DFT results

cubic ordered Cd0.25Zn0.75S (space group P-43m, cubic), temperature: 300 by Boltzmann equation in PET-MAD, on a structure that the potential relaxed and DFT didn't → average lattice thermal conductivity at 300 K from the Boltzmann transport equation with a machine-learned potential 13.83 W/mK, lattice thermal conductivity along the most conductive direction at 300 K from the Boltzmann transport equation with a machine-learned potential 13.83 W/mK, lattice thermal conductivity along the least conductive direction at 300 K (BTE, machine-learned potential) 13.83 W/mK, lattice thermal conductivity anisotropy ratio κ_max/κ_min at 300 K (BTE, machine-learned potential) 1.00, direction-averaged LTC in the isotopically pure limit at 300 K (MLP-based phonon BTE) 14.58 W/mK, MLIP-BTE average phonon linewidth normalized by frequency at 300 K 1.45 %
La3ScO6 (space group Ia-3), temperature: 300 by Boltzmann equation in PET-MAD, on a structure that the potential relaxed and DFT didn't → average lattice thermal conductivity at 300 K from the Boltzmann transport equation with a machine-learned potential 3.08 W/mK, lattice thermal conductivity along the most conductive direction at 300 K from the Boltzmann transport equation with a machine-learned potential 3.08 W/mK, lattice thermal conductivity along the least conductive direction at 300 K (BTE, machine-learned potential) 3.08 W/mK, lattice thermal conductivity anisotropy ratio κ_max/κ_min at 300 K (BTE, machine-learned potential) 1.00, direction-averaged LTC in the isotopically pure limit at 300 K (MLP-based phonon BTE) 3.08 W/mK, MLIP-BTE average phonon linewidth normalized by frequency at 300 K 3.77 %
monoclinic Al2O3 (space group C2/m, monoclinic), temperature: 300, grain: 20 by Boltzmann equation in PET-MAD, on a structure that the potential relaxed and DFT didn't → average lattice thermal conductivity at 300 K from the Boltzmann transport equation with a machine-learned potential 36.18 W/mK, lattice thermal conductivity along the most conductive direction at 300 K from the Boltzmann transport equation with a machine-learned potential 45.55 W/mK, lattice thermal conductivity along the least conductive direction at 300 K (BTE, machine-learned potential) 25.62 W/mK, lattice thermal conductivity anisotropy ratio κ_max/κ_min at 300 K (BTE, machine-learned potential) 1.78, direction-averaged LTC in the isotopically pure limit at 300 K (MLP-based phonon BTE) 36.25 W/mK, MLIP-BTE average phonon linewidth normalized by frequency at 300 K 0.73 % [lab value: Al2O3 (phase not stated): thermal conductivity 30 W/(m K) (298 K, bulk)]
triclinic CdIn3AsSe4 (space group P1, triclinic), temperature: 300 by Boltzmann equation in PET-MAD, on a structure that the potential relaxed and DFT didn't → average lattice thermal conductivity at 300 K from the Boltzmann transport equation with a machine-learned potential 3.97 W/mK, lattice thermal conductivity along the most conductive direction at 300 K from the Boltzmann transport equation with a machine-learned potential 4.56 W/mK, lattice thermal conductivity along the least conductive direction at 300 K (BTE, machine-learned potential) 3.41 W/mK, lattice thermal conductivity anisotropy ratio κ_max/κ_min at 300 K (BTE, machine-learned potential) 1.34, direction-averaged LTC in the isotopically pure limit at 300 K (MLP-based phonon BTE) 4.01 W/mK, MLIP-BTE average phonon linewidth normalized by frequency at 300 K 1.18 %
ZrSiO4 (space group I41/amd), temperature: 300 by Boltzmann equation in PET-MAD, on a structure that the potential relaxed and DFT didn't → average lattice thermal conductivity at 300 K from the Boltzmann transport equation with a machine-learned potential 23.35 W/mK, lattice thermal conductivity along the most conductive direction at 300 K from the Boltzmann transport equation with a machine-learned potential 29.64 W/mK, lattice thermal conductivity along the least conductive direction at 300 K (BTE, machine-learned potential) 20.20 W/mK, lattice thermal conductivity anisotropy ratio κ_max/κ_min at 300 K (BTE, machine-learned potential) 1.47, direction-averaged LTC in the isotopically pure limit at 300 K (MLP-based phonon BTE) 23.89 W/mK, MLIP-BTE average phonon linewidth normalized by frequency at 300 K 0.79 % [lab value: thermal conductivity 6.1 W/(m K) (zircon, ceramic)]
trigonal Ca4Nb2O9 (space group P-3c1, trigonal), temperature: 300 by Boltzmann equation in PET-MAD, on a structure that the potential relaxed and DFT didn't → average lattice thermal conductivity at 300 K from the Boltzmann transport equation with a machine-learned potential 4.39 W/mK, direction-averaged LTC in the isotopically pure limit at 300 K (MLP-based phonon BTE) 4.47 W/mK, MLIP-BTE average phonon linewidth normalized by frequency at 300 K 2.38 %, off-diagonal fraction κOD/κL at 300 K (phonon Boltzmann transport, MLFF) 12.30 %, 4ph share of the total scattering rate of heat-carrying phonons at 300 K (phonon BTE with an ML potential) 4.1 %, Λ50 at 300 K (phonon BTE, MLIP) 27.5 nm
trigonal GaSiO3 (space group P-31m, trigonal), temperature: 300 by Boltzmann equation in PET-MAD, on a structure that the potential relaxed and DFT didn't → average lattice thermal conductivity at 300 K from the Boltzmann transport equation with a machine-learned potential 35.71 W/mK, lattice thermal conductivity along the most conductive direction at 300 K from the Boltzmann transport equation with a machine-learned potential 41.33 W/mK, lattice thermal conductivity along the least conductive direction at 300 K (BTE, machine-learned potential) 24.47 W/mK, lattice thermal conductivity anisotropy ratio κ_max/κ_min at 300 K (BTE, machine-learned potential) 1.69, direction-averaged LTC in the isotopically pure limit at 300 K (MLP-based phonon BTE) 36.13 W/mK, MLIP-BTE average phonon linewidth normalized by frequency at 300 K 0.85 %
trigonal SrMg2Sb2 (space group P-3m1, trigonal), temperature: 300 by Boltzmann equation in PET-OMat, on a structure that the potential relaxed and DFT didn't → average lattice thermal conductivity at 300 K from the Boltzmann transport equation with a machine-learned potential 5.35 W/mK, lattice thermal conductivity along the most conductive direction at 300 K from the Boltzmann transport equation with a machine-learned potential 5.38 W/mK, lattice thermal conductivity along the least conductive direction at 300 K (BTE, machine-learned potential) 5.29 W/mK, lattice thermal conductivity anisotropy ratio κ_max/κ_min at 300 K (BTE, machine-learned potential) 1.02, direction-averaged LTC in the isotopically pure limit at 300 K (MLP-based phonon BTE) 5.42 W/mK, MLIP-BTE average phonon linewidth normalized by frequency at 300 K 1.22 %
tetragonal CdIn2Se4 (space group I-42m, tetragonal), temperature: 300 by Boltzmann equation in PET-MAD, on a structure that the potential relaxed and DFT didn't → average lattice thermal conductivity at 300 K from the Boltzmann transport equation with a machine-learned potential 4.20 W/mK, lattice thermal conductivity along the most conductive direction at 300 K from the Boltzmann transport equation with a machine-learned potential 4.50 W/mK, lattice thermal conductivity along the least conductive direction at 300 K (BTE, machine-learned potential) 3.59 W/mK, lattice thermal conductivity anisotropy ratio κ_max/κ_min at 300 K (BTE, machine-learned potential) 1.25, direction-averaged LTC in the isotopically pure limit at 300 K (MLP-based phonon BTE) 4.27 W/mK, MLIP-BTE average phonon linewidth normalized by frequency at 300 K 1.09 %
tetragonal Ga2VO4 (space group P4_122, tetragonal), temperature: 300, grain: 50 by Boltzmann equation in PET-OMat, on a structure that the potential relaxed and DFT didn't (remark: without scattering by spins) → average lattice thermal conductivity at 300 K from the Boltzmann transport equation with a machine-learned potential 17.89 W/mK, lattice thermal conductivity along the most conductive direction at 300 K from the Boltzmann transport equation with a machine-learned potential 18.52 W/mK, lattice thermal conductivity along the least conductive direction at 300 K (BTE, machine-learned potential) 17.57 W/mK, lattice thermal conductivity anisotropy ratio κ_max/κ_min at 300 K (BTE, machine-learned potential) 1.05, direction-averaged LTC in the isotopically pure limit at 300 K (MLP-based phonon BTE) 18.02 W/mK, phonon thermal conductivity along a at 300 K from the BTE with MLIP force constants 17.57 W/mK
cubic LaP (space group Fm-3m, cubic), temperature: 300 by Boltzmann equation in PET-MAD, on a structure that the potential relaxed and DFT didn't → average lattice thermal conductivity at 300 K from the Boltzmann transport equation with a machine-learned potential 12.56 W/mK, lattice thermal conductivity along the most conductive direction at 300 K from the Boltzmann transport equation with a machine-learned potential 12.56 W/mK, lattice thermal conductivity along the least conductive direction at 300 K (BTE, machine-learned potential) 12.56 W/mK, lattice thermal conductivity anisotropy ratio κ_max/κ_min at 300 K (BTE, machine-learned potential) 1.00, direction-averaged LTC in the isotopically pure limit at 300 K (MLP-based phonon BTE) 12.56 W/mK, MLIP-BTE average phonon linewidth normalized by frequency at 300 K 0.95 %
MgSn2O3 (space group Pnma), temperature: 300 by Boltzmann equation in PET-MAD, on a structure that the potential relaxed and DFT didn't → average lattice thermal conductivity at 300 K from the Boltzmann transport equation with a machine-learned potential 3.60 W/mK, lattice thermal conductivity along the most conductive direction at 300 K from the Boltzmann transport equation with a machine-learned potential 5.05 W/mK, lattice thermal conductivity along the least conductive direction at 300 K (BTE, machine-learned potential) 2.63 W/mK, lattice thermal conductivity anisotropy ratio κ_max/κ_min at 300 K (BTE, machine-learned potential) 1.92, direction-averaged LTC in the isotopically pure limit at 300 K (MLP-based phonon BTE) 3.65 W/mK, MLIP-BTE average phonon linewidth normalized by frequency at 300 K 2.91 %
tetragonal SiO2 (space group P4_2/mnm, tetragonal), temperature: 300 by Boltzmann equation in PET-MAD, on a structure that the potential relaxed and DFT didn't → average lattice thermal conductivity at 300 K from the Boltzmann transport equation with a machine-learned potential 74.59 W/mK, lattice thermal conductivity along the most conductive direction at 300 K from the Boltzmann transport equation with a machine-learned potential 105.02 W/mK, lattice thermal conductivity along the least conductive direction at 300 K (BTE, machine-learned potential) 59.38 W/mK, lattice thermal conductivity anisotropy ratio κ_max/κ_min at 300 K (BTE, machine-learned potential) 1.77, direction-averaged LTC in the isotopically pure limit at 300 K (MLP-based phonon BTE) 76.08 W/mK, MLIP-BTE average phonon linewidth normalized by frequency at 300 K 0.51 % [lab value: thermal conductivity 80 W/(m K) (single crystal, 295 K, time-domain thermoreflectance)]
BeHgSi2As4 (space group I-4), temperature: 300 by Boltzmann equation in PET-MAD, on a structure that the potential relaxed and DFT didn't → average lattice thermal conductivity at 300 K from the Boltzmann transport equation with a machine-learned potential 11.11 W/mK, lattice thermal conductivity along the most conductive direction at 300 K from the Boltzmann transport equation with a machine-learned potential 11.77 W/mK, lattice thermal conductivity along the least conductive direction at 300 K (BTE, machine-learned potential) 9.80 W/mK, lattice thermal conductivity anisotropy ratio κ_max/κ_min at 300 K (BTE, machine-learned potential) 1.20, direction-averaged LTC in the isotopically pure limit at 300 K (MLP-based phonon BTE) 11.20 W/mK, MLIP-BTE average phonon linewidth normalized by frequency at 300 K 0.58 %
monoclinic NaGeHP2O8 (space group Pc, monoclinic), temperature: 300 by Boltzmann equation in PET-MAD, on a structure that the potential relaxed and DFT didn't → average lattice thermal conductivity at 300 K from the Boltzmann transport equation with a machine-learned potential 3.74 W/mK, lattice thermal conductivity along the most conductive direction at 300 K from the Boltzmann transport equation with a machine-learned potential 5.34 W/mK, lattice thermal conductivity along the least conductive direction at 300 K (BTE, machine-learned potential) 2.85 W/mK, lattice thermal conductivity anisotropy ratio κ_max/κ_min at 300 K (BTE, machine-learned potential) 1.87, direction-averaged LTC in the isotopically pure limit at 300 K (MLP-based phonon BTE) 3.75 W/mK, MLIP-BTE average phonon linewidth normalized by frequency at 300 K 2.10 %
rhombohedral Ca4CdSe5 (space group R3m, rhombohedral), temperature: 300 by Boltzmann equation in PET-MAD, on a structure that the potential relaxed and DFT didn't → average lattice thermal conductivity at 300 K from the Boltzmann transport equation with a machine-learned potential 3.61 W/mK, lattice thermal conductivity along the most conductive direction at 300 K from the Boltzmann transport equation with a machine-learned potential 4.35 W/mK, lattice thermal conductivity along the least conductive direction at 300 K (BTE, machine-learned potential) 2.14 W/mK, lattice thermal conductivity anisotropy ratio κ_max/κ_min at 300 K (BTE, machine-learned potential) 2.03, direction-averaged LTC in the isotopically pure limit at 300 K (MLP-based phonon BTE) 3.70 W/mK, MLIP-BTE average phonon linewidth normalized by frequency at 300 K 1.57 %
tetragonal ZnGa2Te4 (space group I-4, tetragonal), temperature: 300 by Boltzmann equation in PET-MAD, on a structure that the potential relaxed and DFT didn't → average lattice thermal conductivity at 300 K from the Boltzmann transport equation with a machine-learned potential 6.12 W/mK, lattice thermal conductivity along the most conductive direction at 300 K from the Boltzmann transport equation with a machine-learned potential 6.80 W/mK, lattice thermal conductivity along the least conductive direction at 300 K (BTE, machine-learned potential) 5.79 W/mK, lattice thermal conductivity anisotropy ratio κ_max/κ_min at 300 K (BTE, machine-learned potential) 1.17, direction-averaged LTC in the isotopically pure limit at 300 K (MLP-based phonon BTE) 6.30 W/mK, MLIP-BTE average phonon linewidth normalized by frequency at 300 K 0.80 %
cubic Al8BiP7 (space group F-43m, cubic), temperature: 300 by Boltzmann equation in PET-MAD, on a structure that the potential relaxed and DFT didn't → average lattice thermal conductivity at 300 K from the Boltzmann transport equation with a machine-learned potential 30.14 W/mK, lattice thermal conductivity along the most conductive direction at 300 K from the Boltzmann transport equation with a machine-learned potential 30.14 W/mK, lattice thermal conductivity along the least conductive direction at 300 K (BTE, machine-learned potential) 30.14 W/mK, lattice thermal conductivity anisotropy ratio κ_max/κ_min at 300 K (BTE, machine-learned potential) 1.00, direction-averaged LTC in the isotopically pure limit at 300 K (MLP-based phonon BTE) 30.14 W/mK, MLIP-BTE average phonon linewidth normalized by frequency at 300 K 0.39 %
cubic InSb (space group F-43m, cubic), temperature: 300, grain: 20 by Boltzmann equation in PET-MAD, on a structure that the potential relaxed and DFT didn't → average lattice thermal conductivity at 300 K from the Boltzmann transport equation with a machine-learned potential 16.45 W/mK, lattice thermal conductivity along the most conductive direction at 300 K from the Boltzmann transport equation with a machine-learned potential 16.45 W/mK, lattice thermal conductivity along the least conductive direction at 300 K (BTE, machine-learned potential) 16.45 W/mK, lattice thermal conductivity anisotropy ratio κ_max/κ_min at 300 K (BTE, machine-learned potential) 1.00, direction-averaged LTC in the isotopically pure limit at 300 K (MLP-based phonon BTE) 16.55 W/mK, MLIP-BTE average phonon linewidth normalized by frequency at 300 K 0.98 % [lab value: thermal conductivity 0.166 W/(cm K) (300 K, lattice part)]
triclinic WTe3O12 (space group P-1, triclinic), temperature: 300, grain: 20 by Boltzmann equation in PET-MAD, on a structure that the potential relaxed and DFT didn't → average lattice thermal conductivity at 300 K from the Boltzmann transport equation with a machine-learned potential 31.17 W/mK, lattice thermal conductivity along the most conductive direction at 300 K from the Boltzmann transport equation with a machine-learned potential 35.70 W/mK, lattice thermal conductivity along the least conductive direction at 300 K (BTE, machine-learned potential) 28.35 W/mK, lattice thermal conductivity anisotropy ratio κ_max/κ_min at 300 K (BTE, machine-learned potential) 1.26, direction-averaged LTC in the isotopically pure limit at 300 K (MLP-based phonon BTE) 31.79 W/mK, MLIP-BTE average phonon linewidth normalized by frequency at 300 K 1.03 %
cubic MgTe (space group F-43m, cubic), temperature: 300 by Boltzmann equation in PET-MAD, on a structure that the potential relaxed and DFT didn't → average lattice thermal conductivity at 300 K from the Boltzmann transport equation with a machine-learned potential 17.26 W/mK, lattice thermal conductivity along the most conductive direction at 300 K from the Boltzmann transport equation with a machine-learned potential 17.26 W/mK, lattice thermal conductivity along the least conductive direction at 300 K (BTE, machine-learned potential) 17.26 W/mK, lattice thermal conductivity anisotropy ratio κ_max/κ_min at 300 K (BTE, machine-learned potential) 1.00, direction-averaged LTC in the isotopically pure limit at 300 K (MLP-based phonon BTE) 18.10 W/mK, MLIP-BTE average phonon linewidth normalized by frequency at 300 K 0.88 %
alpha-MnMoO4 (space group C2/m, monoclinic), temperature: 300 by Boltzmann equation in PET-OMat, on a structure that the potential relaxed and DFT didn't (remark: without scattering by spins) → average lattice thermal conductivity at 300 K from the Boltzmann transport equation with a machine-learned potential 1.31 W/mK, lattice thermal conductivity along the most conductive direction at 300 K from the Boltzmann transport equation with a machine-learned potential 1.40 W/mK, lattice thermal conductivity along the least conductive direction at 300 K (BTE, machine-learned potential) 1.21 W/mK, lattice thermal conductivity anisotropy ratio κ_max/κ_min at 300 K (BTE, machine-learned potential) 1.16, direction-averaged LTC in the isotopically pure limit at 300 K (MLP-based phonon BTE) 1.32 W/mK, phonon thermal conductivity along a at 300 K from the BTE with MLIP force constants 1.34 W/mK
MgZn4Te5 (space group I-4), temperature: 300 by Boltzmann equation in PET-MAD, on a structure that the potential relaxed and DFT didn't → average lattice thermal conductivity at 300 K from the Boltzmann transport equation with a machine-learned potential 19.27 W/mK, lattice thermal conductivity along the most conductive direction at 300 K from the Boltzmann transport equation with a machine-learned potential 19.52 W/mK, lattice thermal conductivity along the least conductive direction at 300 K (BTE, machine-learned potential) 18.78 W/mK, lattice thermal conductivity anisotropy ratio κ_max/κ_min at 300 K (BTE, machine-learned potential) 1.04, direction-averaged LTC in the isotopically pure limit at 300 K (MLP-based phonon BTE) 19.96 W/mK, MLIP-BTE average phonon linewidth normalized by frequency at 300 K 1.00 %
orthorhombic CsCu2NbSe4 (space group Ama2, orthorhombic), temperature: 300 by Boltzmann equation in PET-MAD, on a structure that the potential relaxed and DFT didn't → average lattice thermal conductivity at 300 K from the Boltzmann transport equation with a machine-learned potential 0.55 W/mK, lattice thermal conductivity along the most conductive direction at 300 K from the Boltzmann transport equation with a machine-learned potential 0.96 W/mK, lattice thermal conductivity along the least conductive direction at 300 K (BTE, machine-learned potential) 0.22 W/mK, lattice thermal conductivity anisotropy ratio κ_max/κ_min at 300 K (BTE, machine-learned potential) 4.31, direction-averaged LTC in the isotopically pure limit at 300 K (MLP-based phonon BTE) 0.56 W/mK, MLIP-BTE average phonon linewidth normalized by frequency at 300 K 3.13 %
monoclinic Hg2Ge2AsP3 (space group C2, monoclinic), temperature: 300 by Boltzmann equation in PET-MAD, on a structure that the potential relaxed and DFT didn't (remark: without scattering by electrons) → average lattice thermal conductivity at 300 K from the Boltzmann transport equation with a machine-learned potential 3.42 W/mK, direction-averaged LTC in the isotopically pure limit at 300 K (MLP-based phonon BTE) 3.46 W/mK
cubic Sc4Ga2O (space group Fd-3m, cubic), temperature: 300 by Boltzmann equation in PET-OMat, on a structure that the potential relaxed and DFT didn't (remark: without scattering by electrons or spins; metallic, and in good metals electrons carry most of the heat; the lattice part leaves out scattering by electrons, so may be too high) → average lattice thermal conductivity at 300 K from the Boltzmann transport equation with a machine-learned potential 1.44 W/mK, lattice thermal conductivity along the most conductive direction at 300 K from the Boltzmann transport equation with a machine-learned potential 1.44 W/mK, lattice thermal conductivity along the least conductive direction at 300 K (BTE, machine-learned potential) 1.44 W/mK, lattice thermal conductivity anisotropy ratio κ_max/κ_min at 300 K (BTE, machine-learned potential) 1.00, direction-averaged LTC in the isotopically pure limit at 300 K (MLP-based phonon BTE) 1.44 W/mK, phonon thermal conductivity along a at 300 K from the BTE with MLIP force constants 1.44 W/mK
cubic ZnO (space group F-43m, cubic), temperature: 300 by Boltzmann equation in PET-MAD, on a structure that the potential relaxed and DFT didn't → average lattice thermal conductivity at 300 K from the Boltzmann transport equation with a machine-learned potential 65.69 W/mK, lattice thermal conductivity along the most conductive direction at 300 K from the Boltzmann transport equation with a machine-learned potential 65.69 W/mK, lattice thermal conductivity along the least conductive direction at 300 K (BTE, machine-learned potential) 65.69 W/mK, lattice thermal conductivity anisotropy ratio κ_max/κ_min at 300 K (BTE, machine-learned potential) 1.00, direction-averaged LTC in the isotopically pure limit at 300 K (MLP-based phonon BTE) 74.08 W/mK, MLIP-BTE average phonon linewidth normalized by frequency at 300 K 0.62 % [lab value: ZnO (wurtzite, P63mc): thermal conductivity 60 W/(m K) (300 K)]
orthorhombic MnO2 (space group Pnma, orthorhombic), temperature: 300 by Boltzmann equation in PET-OMat, on a structure that the potential relaxed and DFT didn't → average lattice thermal conductivity at 300 K from the Boltzmann transport equation with a machine-learned potential 37.32 W/mK, lattice thermal conductivity along the most conductive direction at 300 K from the Boltzmann transport equation with a machine-learned potential 72.24 W/mK, lattice thermal conductivity along the least conductive direction at 300 K (BTE, machine-learned potential) 19.03 W/mK, lattice thermal conductivity anisotropy ratio κ_max/κ_min at 300 K (BTE, machine-learned potential) 3.80, direction-averaged LTC in the isotopically pure limit at 300 K (MLP-based phonon BTE) 37.38 W/mK, MLIP-BTE average phonon linewidth normalized by frequency at 300 K 0.61 % [lab value: MnO2 (phase not stated): thermal conductivity 7.234 W/(m K) (298 K)]
orthorhombic NaGd2Te3 (space group Immm, orthorhombic), temperature: 300 by Boltzmann equation in PET-OMat, on a structure that the potential relaxed and DFT didn't (remark: without scattering by electrons or spins; metallic, and in good metals electrons carry most of the heat; the lattice part leaves out scattering by electrons, so may be too high) → average lattice thermal conductivity at 300 K from the Boltzmann transport equation with a machine-learned potential 5.30 W/mK, lattice thermal conductivity along the most conductive direction at 300 K from the Boltzmann transport equation with a machine-learned potential 7.22 W/mK, lattice thermal conductivity along the least conductive direction at 300 K (BTE, machine-learned potential) 3.51 W/mK, lattice thermal conductivity anisotropy ratio κ_max/κ_min at 300 K (BTE, machine-learned potential) 2.06, direction-averaged LTC in the isotopically pure limit at 300 K (MLP-based phonon BTE) 5.37 W/mK, phonon thermal conductivity along a at 300 K from the BTE with MLIP force constants 5.16 W/mK
cubic ZnGa2O4 (space group Fd-3m, cubic), temperature: 300 by Boltzmann equation in PET-OMat, on a structure that the potential relaxed and DFT didn't → average lattice thermal conductivity at 300 K from the Boltzmann transport equation with a machine-learned potential 18.52 W/mK, lattice thermal conductivity along the most conductive direction at 300 K from the Boltzmann transport equation with a machine-learned potential 18.52 W/mK, lattice thermal conductivity along the least conductive direction at 300 K (BTE, machine-learned potential) 18.52 W/mK, lattice thermal conductivity anisotropy ratio κ_max/κ_min at 300 K (BTE, machine-learned potential) 1.00, direction-averaged LTC in the isotopically pure limit at 300 K (MLP-based phonon BTE) 18.79 W/mK, MLIP-BTE average phonon linewidth normalized by frequency at 300 K 1.70 % [lab value: thermal conductivity 22.9 W/(m K) (single crystal, 295 K, 2-omega method)]
tetragonal CdGeP2 (space group I-42d, tetragonal), temperature: 300 by Boltzmann equation in PET-MAD, on a structure that the potential relaxed and DFT didn't → average lattice thermal conductivity at 300 K from the Boltzmann transport equation with a machine-learned potential 13.02 W/mK, lattice thermal conductivity along the most conductive direction at 300 K from the Boltzmann transport equation with a machine-learned potential 13.19 W/mK, lattice thermal conductivity along the least conductive direction at 300 K (BTE, machine-learned potential) 12.68 W/mK, lattice thermal conductivity anisotropy ratio κ_max/κ_min at 300 K (BTE, machine-learned potential) 1.04, direction-averaged LTC in the isotopically pure limit at 300 K (MLP-based phonon BTE) 13.49 W/mK, MLIP-BTE average phonon linewidth normalized by frequency at 300 K 0.80 % [lab value: thermal conductivity 0.11 W/(cm K) (polycrystal, 298.2 K, n-type, stoichiometric)]
orthorhombic NaGe3P3 (space group Pmc2_1, orthorhombic), temperature: 300 by Boltzmann equation in PET-MAD, on a structure that the potential relaxed and DFT didn't → average lattice thermal conductivity at 300 K from the Boltzmann transport equation with a machine-learned potential 3.95 W/mK, lattice thermal conductivity along the most conductive direction at 300 K from the Boltzmann transport equation with a machine-learned potential 9.09 W/mK, lattice thermal conductivity along the least conductive direction at 300 K (BTE, machine-learned potential) 0.83 W/mK, lattice thermal conductivity anisotropy ratio κ_max/κ_min at 300 K (BTE, machine-learned potential) 11.00, direction-averaged LTC in the isotopically pure limit at 300 K (MLP-based phonon BTE) 4.10 W/mK, MLIP-BTE average phonon linewidth normalized by frequency at 300 K 1.23 %